Computed values

rev-vdW-DF2+SOC gives EuOBr in P4/nmm (under uniaxial strain of +1.6% in the [001] direction) a magnetization M of 2.0 μ_B/atom.

hybrid DFT (HSE06) gives NbFeSr2O6 in C2/m (remark: not the ground state) a magnetization M of 0.5 μ_B/atom.

DFT-LDA predicts that RuMnBr6 in C2/m has a magnetization M of 0.7 μ_B/atom.

N12 predicts that Ir4Mn in R-3m (remark: not the ground state) has a magnetization M of 0.2 μ_B/atom.

DFT (PBEsol) predicts that triple perovskite Nb2NiBa3O9 has a magnetization M of 0.1 μ_B/atom. Experimentally, it has a saturation moment per atom of 0.1467 μB (polycrystal, in a saturating field, 1.4 K, high-field DC magnetization).

r²SCAN+rVV10 predicts that MnCa2O4 in I4/mmm (remark: not the ground state) has a magnetization M of 0.4 μ_B/atom.

rev-vdW-DF2 gives CrSiS3 in R-3 (remark: not the ground state) a magnetization M of 0.6 μ_B/atom.

hybrid DFT (HSE06) gives Pd2CoSn in F-43m a magnetization M of 0.5 μ_B/atom.

mBEEF gives PdCo2SiO4 in Fmm2 a magnetization M of 0.8 μ_B/atom.

DFT (r2SCAN) gives MnPt6Ni5 in Immm (remark: doubtful: two programs disagree under PBEsol) a magnetization M of 0.9 μ_B/atom.

DFT (r2SCAN) gives FeMn in P-6m2 (P-6m2 ordered phase, 64% dissimilar pairs) a magnetization M of 3.2 μ_B/atom.

DFT (PBEsol) predicts that La2Ru3CoZn4 in P-4m2 (remark: doubtful) has a magnetization M of 0.1 μ_B/atom.

DFT (PBEsol) predicts that InAu2PdCo in P3m1 (under uniaxial strain of -1% in the [0001] direction) has a magnetization M of 0.0 μ_B/atom.

WC gives Pt12Zn3Mn in Im-3m a magnetization M of 0.2 μ_B/atom.

HLE17 gives Cs2PuCl6 in P-3m1 a magnetization M of 0.4 μ_B/atom.

rVV10 gives Co3CuAl4 in P3m1 a magnetization M of 0.4 μ_B/atom.